formula, space group, system, measured, method, remark, result
ordered Sn0.5Ge0.5, #186, "+2.4% biaxial strain in (11-20), no Poisson relaxation", -, WC, -, calculated E_gap 0.0 eV
ordered ZnS0.2Se0.6Te0.2, #44, -1.5% biaxial strain parallel to (001), -, PBEsol, -, distance from Se to its farthest first-shell neighbor 2.438 angstrom; relative change in the (001) interplanar spacing 1.771 %
WMo, Ama2, -, -, PBE, -, formation energy from the elements 0.1 eV atom⁻¹
rhombohedral BiFeO3, -, +3% biaxial strain parallel to (0001), "unstrained BiFeO3 (rhombohedrally distorted perovskite, R3c): ordered moment 4.11 μB (single crystal, for Fe)", PBEsol, -, max. atomic spin moment ms 3.657 Bohr magnetons
Sc2GeSiO7, #8, -0.8% biaxial strain parallel to (001), -, HSE06, doubtful: it includes the strain energy of another functional's geometry, E_strained − E_unstrained 2.103 meV/atom
La3AlO6, Pm, -, -, r2SCAN, -, formation energy from the elements -3.6 eV atom⁻¹
IrCo3Si4, R3, +1% uniaxial strain along [0001], -, SevenNet-0 (machine-learned potential), -, E_strained − E_unstrained 0.735 meV/atom; uniaxial stress (tension positive) 1.986 GPa
In2Co3Ni3C2, P-4m2, -, -, LDA, -, magnetization M 0.0 μ_B/atom
AgZn2GaO4, #10, uniaxial strain ∥ [001]: +2.4%, -, PBEsol, -, lattice constant a 5.404 angstrom; unit cell dimension b 2.953 angstrom; unit-cell edge length c 6.394 angstrom; ρ_calc 6.857 g/cm3; mean nearest-neighbor separation 2.011 angstrom; min. Ga–1NN distance 1.971 angstrom
EuBi2O4Cl, #123, -, "a = 3.881, c = 8.933 Å (diffraction)", PBE, -, ρ_calc 7.865 g/cm3; mean nearest-neighbor separation 2.427 angstrom; lattice constant a 3.929 angstrom; unit-cell edge length c 9.154 angstrom; average distance from the Cl site to its 20 nearest neighbors 3.640 angstrom
AuZnP3, C2/m, -1.5% uniaxial strain along [100], -, PBE, -, density of states within about 0.2 eV of the Fermi energy 0.242 states/eV per atom
InBAs2, R3m, -, -, PET-MAD-S 1.6 (machine-learned potential), -, average volume per atom 20 Å³ per atom